Crystal; Symmetry; Case; measured; Theory; Remark; Result
monoclinic O3PbS; No. 11; -; -; PBEsol; -; "shortest distance from S to its first shell of neighbours 1.539 Å; longest distance from S to its first shell of neighbours 1.543 Å"
zinc-blende ZnS; F-43m; -; band gap 3.6 eV (sphalerite, at Γ); B3LYP; -; theoretical band gap 3.5 eV
ZrTiTa2Si2; Amm2; at 6 GPa; -; PBE; -; density of states within about 0.2 eV of the Fermi level 0.825 states/eV per atom
monoclinic Mo3S3Te5W; No. 8; -; -; r2SCAN+rVV10; -; "lattice constant a 27.90 Å; lattice constant b 3.402 Å; lattice constant c 5.863 Å; density 7.303 g/cm³; mean distance to the nearest neighbour 2.532 Å; β of the conventional cell 99.81 °"
monoclinic intermetallic AuCu3Sn4; No. 5; -1% biaxial strain in the (001) plane; -; PBE+D3(BJ); -; density of states within about 0.4 eV of the Fermi level 0.334 states/eV per atom
tetragonal CsO2; -; at 6 GPa; CsO2 (I4/mmm) at ambient pressure: highest zone-centre phonon 1136 cm⁻¹ (single crystal, Raman); r2SCAN; without LO-TO splitting; highest zone-center phonon 1214 cm⁻¹
orthorhombic AsGaInP; No. 31; -1% biaxial strain in the (001) plane; -; PBE; -; "hole mass (harmonic mean over directions) 0.060 m_e; energy relative to the unstrained cell 1.587 meV/atom; mean in-plane stress, positive in tension -0.980 GPa"
rhombohedral F2H2LiSc; No. 160; -; -; PBE+D3(BJ); -; formation energy -1.9 eV per atom